In the lab, AlN (hexagonal, P63mc) shows a bulk modulus of 207.9 GPa. We ran r2SCAN meta-GGA on AlN (F-43m) and found that its incompressibility is 211 GPa.

When cubic TaRu2Ag (Fm-3m) is calculated with MACE-MPA-0 (machine-learned potential), the incompressibility is 221 GPa.

We ran DFT (PBE) on orthorhombic ZnPdO2 (Pmna) and found that its incompressibility is 141 GPa.

We ran MS2 on B2 ScAl (Pm-3m) and found that its incompressibility is 81 GPa.

Experiment gives SnS (alpha) a bulk modulus of 36.6 GPa. We ran RPBE on rock-salt SnS (Fm-3m) and found that its incompressibility is 50 GPa.

In the lab, Pt (Fm-3m) shows a bulk modulus of 278.3 GPa (298 K, isothermal). We ran DFT (PBE) on cubic platinum (Fm-3m) and found that its incompressibility is 249 GPa.

As measured, CaH2O2 (P-3m1) has a bulk modulus of 37.8 GPa (powder, static compression). We ran r²SCAN+rVV10 on CaH2O2 (P-3m1) and found that its incompressibility is 45 GPa.

When trigonal B2NP (P3m1) is calculated with MACE-MPA-0 (machine-learned potential), the incompressibility is 187 GPa.

We ran PET-OMat-S (machine-learned potential) on monoclinic ordered CeCl1.5Br1.5 (Pm) and found that its incompressibility is 26 GPa.

We ran DFT (PBEsol) on tetragonal Sr2MnFeO6 (P4/mmm) and found that its incompressibility is 168 GPa.

When hexagonal WNbTe4 (P-6m2) is calculated with rev-vdW-DF2, the incompressibility is 40 GPa.

When trigonal NbSiC2 (P3m1) is calculated with SevenNet-0 (machine-learned potential), the incompressibility is 222 GPa.

We ran optB88-vdW on monoclinic HfPtS4 (P2/m) and found that its incompressibility is 40 GPa.

We ran MACE-MPA-0 (machine-learned potential) on tetragonal ZrMoN2 (P4/mmm) and found that its incompressibility is 283 GPa.

When 2H-Si0.5Ge0.5 is calculated with GFN1-xTB (tight binding), the incompressibility is 76 GPa.

We ran r²SCAN+rVV10 on luzonite-type In0.75Ga0.25As (P-43m) and found that its incompressibility is 63 GPa.